First-principles data

According to PBEsol, monoclinic Ge<sub>6</sub>S<sub>3</sub>Se<sub>2</sub>Te (P2/m, no. 10) has a volume of 21.1 Å³/atom.
At the PET-MAD-S 1.6 (machine-learned potential) level, rhombohedral ordered CdSe<sub>0.5</sub>Te<sub>0.5</sub> (R-3m, no. 166) shows a volume of 25.5 Å³/atom.
At the PET-OMat-S (machine-learned potential) level, rhombohedral Li<sub>2</sub>MgMn<sub>3</sub>O<sub>8</sub> (R-3m, no. 166) (+1.2% uniaxial deformation along [0001]) shows a volume of 10.4 Å³/atom.
According to PBE+D3(BJ), Cs2HgF4 (I4/mmm) (+3% biaxial strain in the (001) plane) has a volume of 23.4 Å³/atom.
At the PBEsol level, monoclinic TiNbN<sub>2</sub> (C2/m, no. 12) (-3% isotropic strain within the (001) plane) shows a volume of 9.6 Å³/atom.
According to PBEsol, trigonal ordered Mg<sub>0.125</sub>Zn<sub>0.875</sub>O (P3m1, no. 156) (-1% isotropic strain within the (0001) plane) has a volume of 11.7 Å³/atom.
At the PBE level, orthorhombic SnGe<sub>2</sub>O<sub>6</sub> (C222, no. 21) shows a volume of 18.8 Å³/atom.
According to LDA, tetragonal CdSnO<sub>2</sub> (P4mm, no. 99) has a volume of 15.8 Å³/atom.
According to PBEsol, tetragonal TiNbCN (P4/mmm, no. 123) has a volume of 10.2 Å³/atom.
At the PBEsol level, monoclinic ordered Ga<sub>0.875</sub>Al<sub>0.125</sub>P<sub>0.75</sub>Sb<sub>0.25</sub> (Pm, no. 6) (-1% isotropic strain within the (001) plane) shows a volume of 21.8 Å³/atom.
According to revPBE, trigonal ordered Si<sub>0.5</sub>Sn<sub>0.5</sub> (P-3m1, no. 164) has a volume of 28.1 Å³/atom.
According to r²SCAN, orthorhombic InCu<sub>3</sub>O<sub>2</sub> (Cmme, no. 67) has a volume of 15.1 Å³/atom.
According to PET-OMAD-S (machine-learned potential), monoclinic ordered W<sub>0.25</sub>Mo<sub>0.75</sub>N (C2/m, no. 12) (-0.75% isotropic strain within the (001) plane) has a volume of 9.7 Å³/atom.
At the PBE level, tetragonal HfSn<sub>3</sub>Se<sub>8</sub> (I-42m, no. 121) (+1.5% isotropic strain within the (001) plane) shows a volume of 27.1 Å³/atom.
According to PBE, BaCO3 (P63/mmc) has a volume of 15.2 Å³/atom. In experiments on BaCO3 (Pnma), the volume is 15.23 Å³/atom (298 K, diffraction).
At the PBEsol level, orthorhombic AlTaS<sub>4</sub> (Cmmm, no. 65) (-1% uniaxial deformation along [100]) shows a volume of 19.3 Å³/atom.